PET-OMat-S (machine-learned potential) gives AlAs (P42/mnm) a lowest optical phonon frequency at Γ (imaginary shown as negative) of 32.05 cm⁻¹. r²SCAN gives monoclinic Al2CaO4 (P21/m) (+1.2% uniaxial strain along [100]) an ε(0) of 10.1. HSE06 gives LaTi2Ir2 (I4/mmm) a mean density of states in a window of roughly ±0.2 eV centred on E_F of 0.831 states/eV per atom. PBEsol gives SnGe2C (R3m) (at 4 GPa) a mean density of states in a window of roughly ±0.2 eV centred on E_F of 0.082 states/eV per atom. r²SCAN predicts that LaCuS2 (P3m1) (at 2 GPa) has a volume per atom of 22.1 A^3/atom. Measurements on LaCuS2 (P21/c) at ambient pressure find a volume of 20.70 Å³/atom (diffraction). r²SCAN predicts that orthorhombic Ga3AlPBi3 (Amm2) has an E_form of -0.04 eV/atom. PBEsol predicts that orthorhombic Ir9CdMg2 (Imm2) has a polycrystalline longitudinal elastic wave velocity v_l of 5.012 km s⁻¹, a transverse sound velocity v_t of the polycrystalline aggregate of 2.710 km s⁻¹ and an elastic-constant Debye temperature T_D of 369.4 K. WC predicts that tetragonal NbHf3C2N2 (P4mm) has a calculated band gap of 0.00 eV. PBEsol gives trigonal ordered AlP0.5As0.5 (P3m1) an ε(0) of 11.0. WC gives orthorhombic Zn4PtIr2 (Cmmm) a mean density of states in a window of roughly ±0.2 eV centred on E_F of 0.425 states/eV per atom. PBEsol predicts that trigonal Cu2LaCaAs2 (P-3m1) has a lowest optical phonon frequency at Γ (imaginary shown as negative) of 91.19 cm⁻¹, a phonon-limited basal-plane resistivity at 300 K of 36.96 micro-ohm cm, a phonon resistivity ρ_ph parallel to c at T = 300 K of 153.9 micro-ohm cm, an electron-phonon coupling constant λ of 0.296 and an electron mean free path at 300 K of 5.794 nm. TPSS gives cubic AlMn (Pm-3m) (+1% biaxial strain in the (111) plane) a mean density of states in a window of roughly ±0.2 eV centred on E_F of 0.661 states/eV per atom, an average electron speed at the Fermi level of 4.504 10⁵ m/s, a spin polarisation near the Fermi level of -42.41 % and a maximum local spin moment of 3.119 μB. When unstrained AlMn (τ, P4/mmm) is measured, the ordered moment is 1.94 μB (for Mn).